r2SCAN+rVV10 run on trigonal Cs2LiScCl6 (P-3m1, no. 164) finished: volume per atom = 27.4 A^3/atom; vs observed: Cs2LiScCl6 (R-3m): volume 27.66 Å³/atom (diffraction)
r2SCAN+rVV10 run on trigonal Zn(OH)2 (P-3m1, no. 164) finished: total magnetic moment per atom = 0.00 μB per atom